First-principles data

Task: estimate the DFT-PBEsol result for Zr4LiZn3 [P4/mmm].
Answer: energy of formation -0.14 eV/atom

Task: estimate the MGGAC result for SrVNO2 [#99] (remark: doubtful).
Answer: mean electron mass 0.68 m_e

Q: What does PET-OMat-S (machine-learned potential) give for 8H-SiC [P63mc] (+0.5% biaxial strain in the (0001) plane)?
A: The volume is 10.6 Å³/atom.
When unstrained SiC (8-layer polytype, P63mc) is measured, the volume is 10.34 Å³/atom (diffraction).

Q: What does DFT-HSE06 give for GaIn4N5 [#119]?
A: The volume is 14.6 Å³/atom.

Q: What does PET-OMAD-S (machine-learned potential) give for Na2BaSrBi2 [#115]?
A: The lowest optical phonon at the zone centre (negative if imaginary) is 39.28 cm⁻¹.

Task: estimate the PET-MAD-S 1.6+D3(BJ) (machine-learned potential) result for Ca3SeC3 [#65] (+1.5% uniaxial strain along [010]).
Answer: energy relative to the unstrained cell 2.518 meV/atom and uniaxial stress, positive in tension 2.562 GPa

Task: estimate the DFT-r2SCAN result for HfTiMoPd [#216].
Answer: phonon-limited resistivity at 300 K 12.0 μΩ cm

Q: What does DFT-PBEsol give for Li2NaAuO [#123]?
A: The elastic Debye temperature is 293.1 K.

Task: estimate the DFT-PBEsol result for NbIrCuAl [#216].
Answer: shear modulus (Hill average) 33.11 GPa, Young's modulus (Hill average) 94.47 GPa, elastic constant C11 222.5 GPa, elastic constant C12 210.9 GPa, elastic constant C44 84.65 GPa and Poisson's ratio (Hill average) 0.427

Q: What does GFN1-xTB (tight binding) give for In5As4Sb [#119] (+2.4% uniaxial strain along [001]) (remark: without LO-TO splitting)?
A: The top optical phonon is 234 cm-1.

Q: What does DFT-PBEsol give for Na3LiSr2Se4 [#8]?
A: The longitudinal speed of sound in a polycrystal is 4.005 km/s, the transverse speed of sound in a polycrystal is 2.296 km/s and the elastic Debye temperature is 255.6 K.

Task: estimate the HSE06+D3(BJ) result for SiS2F5 [#12].
Answer: density of states within about 0.2 eV of the Fermi level 0.123 states/eV per atom